crystal	symmetry	system	experiment	method	remark	result
MnCo<sub>2</sub>	Fd-3m	-	-	MS0	-	total magnetic moment per atom 2.42 μB per atom
LaAg4	I4/mmm	-	-	MS-B86bl	-	theoretical energy band gap 0.00 eV
Lu<sub>5</sub>ScTaO<sub>12</sub>	P1	-	-	DFT (PBEsol)	-	atomic volume 12.4 Å³/atom
LaIn<sub>2</sub>BiTe<sub>4</sub>	P2/m	ε<sub>biax</sub> = +2.4% in the (001) plane	-	HSE06 hybrid DFT	-	theoretical energy band gap 0.00 eV
PbCdSe<sub>2</sub>	R-3m	-	-	PET-MAD-S 1.6 (machine-learned potential)	without LO-TO splitting	highest optical phonon frequency at Γ 155 1/cm
Ta<sub>2</sub>Cu	I4/mcm	-	-	HSE06 hybrid DFT	doubtful: it includes the strain energy of another functional's geometry	formation energy per atom 0.10 eV per atom
CdZn<sub>5</sub>SSe<sub>5</sub>	Cm	under +1.2% shear between [001] and [010]	-	DFT (PBEsol)	doubtful	⟨ε<sub>∞</sub>⟩ 7.149; n<sub>∞</sub> (orientational average) 2.674
RuCoPbO<sub>6</sub>	P312	at a pressure of 8 GPa	-	r2SCAN meta-GGA	-	total magnetic moment per atom 0.33 μB per atom
AgHg<sub>2</sub>AlO<sub>4</sub>	I-42m	-	-	DFT (PBEsol)	-	atomic volume 14.8 Å³/atom
LiNbO3-type ZnTiO<sub>3</sub>	-	uniaxially strained by -4.5% along [0001], zero transverse strain	-	DFT (PBEsol)	-	strain-induced change in total energy 17.88 meV per atom; uniaxial stress σ (positive in tension) -12.92 GPa
1T-PdSe<sub>2</sub>	P-3m1	at a pressure of 2 GPa	PdSe2 (Pbca) at ambient pressure: volume = 21.20 Å³/atom (diffraction)	vdW-DF-C09	-	atomic volume 19.4 Å³/atom
In2Ga4Te3SSe2	Cm	-	-	r2SCAN+D3(BJ)	-	electron band mass 0.30 mₑ
VTa2W3	P4/mmm	-	-	DFT (PBEsol)	-	basal-plane ρλ 5.971 10⁻¹⁶ Ω m²; ρλ product along [001] 7.394 10⁻¹⁶ Ω m²; Poisson's ratio (Voigt–Reuss–Hill average) 0.372; isotropic aggregate V<sub>P</sub> 4.609 km s⁻¹; polycrystalline transverse sound velocity 2.078 km s⁻¹; Debye temperature Θ<sub>D</sub> from the average sound velocity 278.2 K
CdHg<sub>2</sub>Zn<sub>2</sub>S<sub>5</sub>	I-4m2	-	-	HSE06 hybrid DFT	-	theoretical min. direct gap 1.570 eV
In2Al5N4As3	R3m	-	-	r2SCAN meta-GGA	-	calculated density 4.745 g/cc; mean nearest-neighbour distance 2.099 Å; a 3.137 Å; c 79.48 Å; ⟨d<sub>NN</sub>⟩ (N site, 4-fold coordination) 1.950 Å
Al<sub>2</sub>PSb	R3m	at a pressure of 2 GPa	-	DFT (PBEsol)	-	atomic volume 23.9 Å³/atom